DFT results

With PBE, we obtain for the (11-20) surface of trigonal CdHg2STe2 [P3m1] (thickness t = 6.8 Å) a calculated min. direct gap of 1.056 eV. With HSEsol, we obtain for orthorhombic GeSiO4 [Cmmm] a calculated min. direct gap of 4.635 eV. Calculations on a (010) slab of gallium(III) selenide (t ≈ 12 Å, outermost Se atoms replaced with Te) with HSE06@PBE yield a calculated min. direct gap of 2.109 eV. With RPBE, we obtain for a (001) slab of gallium nitride (ca. 8 Å thick) a calculated min. direct gap of 1.912 eV. Calculations on the (010) surface of Ta2S5 [Pmmn] (7.3 Å film) with PBEsol (remark: doubtful: the gap is so narrow that the bands may be crossed or inverted) yield a calculated min. direct gap of 0.988 eV. When ZnGeN2 (Pna21) is measured, the band gap is 3.2 eV (powder, diffuse reflectance at room temperature). Calculations on rhombohedral zinc germanium nitride [R3m] with HSE06+D3(BJ) yield a calculated min. direct gap of 0.274 eV. Calculations on a (10-10) slab of zinc selenide (t ≈ 10 Å, outermost Se atoms replaced with Te) with r2SCAN yield a calculated min. direct gap of 1.508 eV. With HSE06@PBE, we obtain for rhombohedral Li2TaNbO6 [R-3] a calculated min. direct gap of 4.934 eV. When bulk C (diamond, Fd-3m) is measured, the smallest direct gap is 7.02 eV (single crystal, 295 K, type IIb, optical). Calculations on the (110) surface of C [Fd-3m] (3.8 Å film, hydrogen-capped) with HSE06 yield a calculated min. direct gap of 3.585 eV. With HSE06, we obtain for the (100) surface of tetragonal AgCuIn2S4 [I-4] (thickness t = 8.4 Å) a calculated min. direct gap of 1.621 eV. Calculations on the (110) surface of InAl2N3 [Cmc21] (4.9 Å film) with PW91 yield a calculated min. direct gap of 0.993 eV. In the lab, bulk SnSe (orthorhombic layered, Pnma) shows a smallest direct gap of 1.06 eV (single crystal, 300 K, spectroscopic ellipsometry). With rev-vdW-DF2, we obtain for a two-dimensional crystal of α-tin selenide [Pnma] (layer number N = 1) a calculated min. direct gap of 0.996 eV. With RPBE, we obtain for the (11-20) surface of wurtzite SiGe (H-passivated thin film, t = 7.8 Å) a calculated min. direct gap of 2.200 eV. Calculations on monoclinic HfZrS4 [C2/m] with PBE0@PBE yield a calculated min. direct gap of 2.333 eV. In experiments on bulk InN (zincblende, F-43m), the band gap is 0.61 eV (direct). Calculations on the (110) surface of zinc blende indium nitride (thickness t = 7.1 Å) with LDA yield a calculated min. direct gap of 0.660 eV. Calculations on monoclinic Sn2SSe3 [Pm] with PBE+D2 yield a calculated min. direct gap of 0.708 eV. With HSE06@PBE, we obtain for orthorhombic SnGeSe2 [Pmc21] a calculated min. direct gap of 1.392 eV. As measured, Ga3AlN4 (alloy, P63mc) has a band gap of 3.95 eV (film, 106 nm, 300 K, spectroscopic ellipsometry). With HSE06@PBE, we obtain for the (010) surface of monoclinic Ga3AlN4 [Cm] (thickness t = 4.8 Å) a calculated min. direct gap of 2.552 eV. With r²SCAN+rVV10, we obtain for a sheet of Bi3SbTe6 [Pm] (3 layers) a calculated min. direct gap of 0.706 eV. Calculations on the (100) surface of Al3P2As [Pmn21] (7.9 Å film) with HSE06@PBE yield a calculated min. direct gap of 2.348 eV. Calculations on the (100) surface of orthorhombic Pb2SnSe2Te [Imm2] (thickness t = 4.4 Å) with HSE06 yield a calculated min. direct gap of 1.669 eV. Calculations on orthorhombic hafnium titanate [Pmn21] with PBEsol yield a calculated min. direct gap of 3.507 eV. Calculations on the (11-20) surface of trigonal PbAs2O6 [P-31m] (thickness t = 7.5 Å) with HSE06 yield a calculated min. direct gap of 4.375 eV. With HSE06@PBE, we obtain for the (010) surface of Al5PAs3Sb [Cm] (6.1 Å film) a calculated min. direct gap of 1.026 eV. Calculations on a (111) film of CaCl2 (about 8 Å thick) with PBE+D3 yield a calculated min. direct gap of 5.339 eV. Calculations on the (111) surface of Li2O [Fm-3m] (16.0 Å film) with HSE06@PBE yield a calculated min. direct gap of 4.319 eV. Experimentally, bulk Y2O3 (Ia-3) has a band gap of 5.6 eV (approximate). Calculations on the (0001) surface of A-type yttrium oxide [P-3m1] (thickness t = 11.6 Å) with HSEsol yield a calculated min. direct gap of 5.656 eV. Calculations on the (11-20) surface of trigonal CdZn2Te3 [P3m1] (thickness t = 4.5 Å) with HSE06@PBE yield a calculated min. direct gap of 2.895 eV. With PBE+D3(BJ), we obtain for a two-dimensional crystal of rhombohedral HfZrN2I2 [R3m] (layer count 3) a calculated min. direct gap of 1.826 eV. In the lab, MgZnO2 (alloy, P63mc) shows a band gap of 4.5 eV (film). Calculations on MgZnO2 [R-3m] with PBE+D3(BJ) yield a calculated min. direct gap of 2.730 eV. Experiment gives bulk GaAs (F-43m) a band gap of 1.42 eV (300 K, bulk). With HSE06@PBE, we obtain for the (110) surface of gallium arsenide (thickness t = 16.3 Å) a calculated min. direct gap of 1.350 eV. Calculations on a sheet of InGaSe2 [P-3m1] (3 layers) with rev-vdW-DF2 yield a calculated min. direct gap of 0.802 eV.